Task: estimate the r²SCAN result for LuTaO4 (lutetium orthotantalate) [Pc].
Answer: volume 12.2 Å³/atom
Measurements on LuTaO4 (P2/c) find a volume of 11.92 Å³/atom (diffraction).

Task: estimate the PET-OMat-S (machine-learned potential) result for body-centered cubic molybdenum (at p = 6 GPa).
Answer: volume 15.4 Å³/atom
Measurements on Mo (Im-3m) at ambient pressure find a volume of 15.57 Å³/atom (diffraction).

Q: What does SevenNet-0 (machine-learned potential) give for TaNbO5 [Pmc21] (-1.5% biaxial strain in the (010) plane)?
A: The volume is 18.3 Å³/atom.

Q: What does PBE+U give for Co2SO5 [C2]?
A: The volume is 12.9 Å³/atom.

Q: What does r²SCAN give for TlBiS2 (thallium bismuth disulfide) [R-3m] (at p = 4 GPa)?
A: The lattice constant a is 4.032 Å, the lattice constant c is 21.60 Å, the density is 7.819 g/cm³, the mean distance to the nearest neighbour is 2.878 Å, the shortest distance from Tl to its first shell of neighbours is 3.091 Å and the longest distance from Tl to its first shell of neighbours is 3.091 Å.
In experiments on TlBiS2 (R-3m) at ambient pressure, a = 4.1, c = 21.9 Å (x-ray diffraction).

Q: What does PBE+D3(BJ) give for tetragonal rutile tin(IV) oxide (under biaxial strain of +0.8% in the (001) plane)?
A: The calculated smallest direct gap is 0.722 eV.
When unstrained SnO2 (rutile, P42/mnm) is measured, the band gap is 3.59 eV (direct forbidden).

Q: What does SevenNet-l3i5+D3(BJ) (machine-learned potential) give for ordered SrBr0.5I1.5 [P3m1]?
A: The bulk modulus is 12 GPa.

Task: estimate the PBEsol+D3(BJ) result for wurtzite boron monophosphide [P63mc].
Answer: calculated band gap 0.73 eV
As measured, BP (F-43m) has a band gap of 2.0 eV (298 K).

Task: estimate the r²SCAN+D3(BJ)-ATM+SOC result for ordered GaTe0.5Se0.25S0.25 [P3m1].
Answer: formation energy -0.53 eV/atom

Q: What does MACE-MPA-0 (machine-learned potential) give for Mg3CdZn2O6 [Cm]?
A: The lowest optical phonon at the zone centre (negative if imaginary) is 62.33 cm⁻¹.

Q: What does LDA give for AlPO4 (aluminium orthophosphate) [P21] (under biaxial strain of -3% in the (010) plane)?
A: The volume is 12.8 Å³/atom.
When unstrained AlPO4 (P3121) is measured, the volume is 12.89 Å³/atom (diffraction).

Q: What does PBE give for DyMnC4 [Pbam]?
A: The formation energy is 0.48 eV/atom.

Q: What does PET-OMat-S (machine-learned potential) give for Sn3Ge2 [P4/mbm]?
A: The bulk modulus is 49 GPa.

Task: estimate the MACE-MPA-0 (machine-learned potential) result for GdGaO3 [R3c].
Answer: elastic constant C44 58.28 GPa

Task: estimate the PET-OMAD-S (machine-learned potential) result for SnPt3S4 [Pmmm].
Answer: formation energy -0.37 eV/atom

Q: What does PBE give for CaH2 (calcium dihydride) [P42/mnm] (remark: doubtful: it includes the strain energy of another functional's geometry)?
A: The energy relative to the Pnma structure is 119.3 meV/atom.

Q: What does PBEsol give for CaPbF4 [R-3m] (-2% biaxial strain in the (0001) plane) (remark: without LO-TO splitting)?
A: The highest zone-center phonon is 322 cm-1.

Q: What does MACE-MPA-0 (machine-learned potential) give for one-dimensional long-period superstructure PdCu3 [P4/mmm] (under +3.6% shear between [001] and [100])?
A: The energy relative to the unstrained cell is 4.336 meV/atom and the shear stress is 2.992 GPa.

Task: estimate the PBE result for MgCd2ZnO4 [Pmmm] (at 3 GPa).
Answer: lattice constant a 3.222 Å, lattice constant b 4.541 Å, lattice constant c 6.428 Å, density 6.684 g/cm³, mean distance to the nearest neighbour 2.264 Å and mean distance from the O site to its 6 nearest neighbours 2.274 Å

Task: estimate the B3LYP result for ordered In0.5Ga0.25Al0.25Sb0.25As0.75 [Cm] (uniaxial strain ∥ [100]: -4.5%) (remark: doubtful: the step to a band edge, which was taken from another method's bands, may not hold here).
Answer: calculated band gap 0.82 eV

Q: What does CHGNet 0.3.0 (machine-learned potential) give for L10 NiFe [P4/mmm] (uniaxial strain ∥ [001]: -0.75%)?
A: The energy relative to the unstrained cell is 0.082 meV/atom and the uniaxial stress, positive in tension is -0.255 GPa.

Q: What does PBEsol give for Pd2GeSi [Pmn21] (+1% biaxial strain in the (100) plane)?
A: The volume is 15.2 Å³/atom.

Q: What does PET-OMAD-S (machine-learned potential) give for Cd2HgS3 [P3m1] (+2% (0001) biaxial strain, out-of-plane dimension fixed)?
A: The energy relative to the unstrained cell is 8.149 meV/atom and the mean in-plane stress, positive in tension is 2.503 GPa.

Q: What does HSE06 give for LiLaTiO4 [P4/nmm] (under biaxial strain of -1.5% in the (001) plane)?
A: The calculated band gap is 3.92 eV.

Q: What does PBEsol give for ordered Hf0.5Zr0.25Ti0.25O2 [P2/m] (uniaxial strain ∥ [001]: +1%)?
A: The lattice constant a is 4.726 Å, the lattice constant b is 3.155 Å, the lattice constant c is 9.625 Å, the density is 7.221 g/cm³, the mean distance to the nearest neighbour is 2.029 Å and the shortest distance from Hf to its first shell of neighbours is 2.060 Å.

Q: What does SevenNet-l3i5 (machine-learned potential) give for Cu2ZnSnO4 [P-3m1]?
A: The lowest optical phonon at the zone centre (negative if imaginary) is 32.89 cm⁻¹.

Task: estimate the PBEsol result for TiVO4 [I41md].
Answer: lattice constant a 6.443 Å, lattice constant c 5.803 Å, density 4.489 g/cm³ and mean distance to the nearest neighbour 1.855 Å

Q: What does rVV10 give for α-beryllium dichloride [Ibam] (under biaxial strain of -2% in the (100) plane) (remark: without LO-TO splitting)?
A: The highest zone-center phonon is 679 cm-1.

Task: estimate the LDA result for WTaCSi [R3m] (remark: doubtful: it includes the strain energy of another functional's geometry).
Answer: formation energy -0.19 eV/atom

Q: What does PW91 give for BaAl2HfO6 [P4/mmm]?
A: The formation energy is -2.95 eV/atom.

Task: estimate the rev-vdW-DF2 result for Pb2SeCTe5 [P3m1].
Answer: formation energy 0.38 eV/atom

Task: estimate the PET-OMat-S (machine-learned potential) result for Ti2ZnSn [Pmmm].
Answer: shear modulus (Hill average) 51.87 GPa, Young's modulus (Hill average) 133.2 GPa, Poisson's ratio (Hill average) 0.285, longitudinal speed of sound in a polycrystal 5.091 km/s, transverse speed of sound in a polycrystal 2.793 km/s and elastic Debye temperature 357.3 K